Calculated properties

## hieratite (K₂SiF₆)
r2SCAN+rVV10 results
remark: without LO-TO splitting
maximum zone-center phonon frequency (no LO-TO splitting): 735 1/cm
observed: highest zone-centre phonon 740 cm⁻¹ (powder, infrared absorption in Nujol mull)